Calculations on Co3Fe2 (0001) in R-3m, rhombohedral (8.1 Å film) with LDA yield a surface energy per unit area of 3.2 J/m².
With HISS, we obtain for a neutral vacancy on the magnesium sublattice (V_Mg) (site 1 of 2) in Mg2S5SeZn4 in Cm, monoclinic (36-atom cell) a calculated maximum bandgap in the neighbourhood of the Fermi energy of 3.273 eV and a maximum local spin moment of 0.378 μ_B.
With vdW-DF3-opt1, we obtain for Au6Mg2Pd in C2/m, monoclinic a DOS near EF (about ±0.2 eV) of 0.283 states/eV per atom.
With r2SCAN, we obtain for AsBaGe (11-20) in P-6m2, hexagonal (9.2 Å film) a DOS near EF (about ±0.2 eV) of 0.369 states/eV per atom.
Calculations on In2CrAlO6 in R3 with SevenNet-l3i5 (machine-learned potential) yield an average volume per atom of 11 Å³/atom.
With HSEsol, we obtain for AuI4K5 (110) in I4/mmm, tetragonal (13.9 Å film) a calculated Eg (direct) of 3.731 eV.
Calculations on LaPd in P2_1/m, monoclinic with HSE06 yield a calculated VBM–CBM gap of 0.0 eV.
With r2SCAN, we obtain for neutral titanium on the aluminum site (Ti_Al) (next to 10 Al and 2 Ti) in Al7Ti in Fm-3m, cubic (32-atom cell) an average outward displacement of the defect's nearest neighbors of -0.007 Å and a largest host-atom relaxation distance of 0.082 Å.
With r2SCAN, we obtain for P2PdW (11-20) in P6_3/mmc, hexagonal (8.5 Å film) an average nearest-neighbor distance of 2.391 Å, a z_max − z_min of the slab's atomic positions of 7.049 Å and a shortest interatomic distance of 2.350 Å.
With PBEsol+DMFT, we obtain for a neutral vacancy on the cobalt sublattice (V_Co) in Co2GeNSr in Cmcm, orthorhombic (30-atom cell) a largest paramagnetic-state d-shell local moment at long times of 0.495 μ_B and a maximum instantaneous local moment of a d shell of 1.531 μ_B.
With r2SCAN, we obtain for a (001) slab of CoMoNi2 (about 8 Å thick ({0001} on the underlying hexagonal axes), with Pt for the outermost Co) a DOS near EF (about ±0.2 eV) of 0.765 states/eV per atom.
Calculations on a neutral V-on-Mo antisite in a sheet of MoVS4 (36-atom cell) with r2SCAN+SOC yield a DOS near EF (about ±0.4 eV) of 0.522 states/eV per atom.
With PBEsol, we obtain for a neutral vacancy on the lanthanum sublattice (V_La) (3-fold site) in La5Si2Te in Fmmm, orthorhombic (32-atom cell, from the pure elements) an E_f of 1.6 eV.
With HSE06, we obtain for a zinc substitutional on gallium (Zn_Ga) (site 2 of 3) in Ga6InP7 in P1, triclinic (1 in 12) a calculated maximum bandgap in the neighbourhood of the Fermi energy of 2.146 eV and a calculated HOMO-LUMO gap of 0.000 eV.
Calculations on Mn2Os2Ta3V in I4mm, tetragonal with r2SCAN yield a DOS near EF (about ±0.4 eV) of 0.820 states/eV per atom and an E_mix (ref. Ta2MnOs and V2MnOs, both P4/mmm) of 25.91 meV/atom.
With AM05, we obtain for Sr substituting for Ba in Ba3Cr2S6 in R-3c (1 in 12) (remark: not the ground state; doubtful: it includes the strain energy of another functional's geometry) a ΔE_sub of 0.2 eV.
With HSE03, we obtain for TiNiSi-type AlPdY (001) (11.5 Å film) a DOS near EF (about ±0.2 eV) of 0.594 states/eV per atom.
Calculations on BaBiFS2 (100) in P4/nmm, tetragonal (4.2 Å film) with HISS+SOC (remark: doubtful: it includes the strain energy of another functional's geometry) yield a surface energy per unit area of 0.2 J/m².
With HSE06, we obtain for Co5Ni2Rh (100) in Pmmn, orthorhombic (6.0 Å film) a calculated VBM–CBM gap of 0.0 eV.
With r2SCAN, we obtain for Fe substituting for Cr in EuCr2As2 in Immm (1 in 16) a DOS near EF (about ±0.4 eV) of 1.126 states/eV per atom, a total magnetic moment per cell of 0.006 μ_B and a maximum local spin moment of 6.869 μ_B.
With r2SCAN, we obtain for a (10-10) slab of Al4Fe3Mn2 (about 14 Å thick (on the ordered crystal's own axes), with In for the outermost Al) (remark: doubtful) a magnetic moment of 1.3 μB per atom.
With N12-SX, we obtain for alpha-uranium(VI) oxide (10-10) in P-3m1, trigonal (13.0 Å film) (remark: doubtful: the step to a band edge, which was taken from another method's bands, may not hold here) a calculated VBM–CBM gap of 3.7 eV. Experiment gives UO3 (P-3m1) a band gap of 2.26 eV (film, UV-vis spectroscopy).
Calculations on gallium on a lattice site (Ga_Ti) in α-titanium in P6_3/mmc, hexagonal (1 in 36) with PBEsol yield a DOS near EF (about ±0.4 eV) of 1.245 states/eV per atom.
With SOGGA11, we obtain for a neutral Sb vacancy (site 2 of 3) in Sr2CaPd3Sb4 in P-4m2 (30-atom cell, from the pure elements) (remark: doubtful: it includes the strain energy of another functional's geometry) an E_f of 1.0 eV.
With PBEsol, we obtain for Pd6SnTe2 in P-62m, hexagonal a compression modulus of 144 GPa.
With PBEsol, we obtain for FeCo3Pd3 in Imm2 a compression modulus of 210 GPa.
With HSE06, we obtain for BiCa2Pd2 (100) in P4/mbm, tetragonal (11.6 Å film) a calculated VBM–CBM gap of 0.0 eV.
Calculations on Pb2S3Sn2Te (100) in P-1, triclinic (20.7 Å film) with HISS (remark: doubtful: the cells may differ in a second way, such as a distortion that only some of them made, so their differences needn't come from the stated change) yield an ionization potential of 4.7 eV.
Calculations on a neutral Ga-on-S antisite (site 2 of 4) in Ga5Al3Se4S4 in P3m1 (48-atom cell, from the pure elements) with rVV10 yield an E_f of 3.1 eV.
Calculations on a chlorine substitutional on oxygen (Cl_O) in Al2CNOSc in R-3m, rhombohedral (1 in 8) with PBEsol (remark: doubtful) yield a total magnetic moment per cell of 0.178 μ_B and a maximum local spin moment of 0.026 μ_B.
Calculations on Sn2SrTe3 (010) in C2/m, monoclinic (20.5 Å film) with PET-OMAD-S (machine-learned potential) yield a surface energy per unit area of 0.4 J/m².
With PBEsol, we obtain for a neutral vacancy on the tungsten sublattice (v_W) (16-fold site) in V9W4 in R-3m, rhombohedral (52-atom cell) a DOS near EF (about ±0.4 eV) of 1.002 states/eV per atom.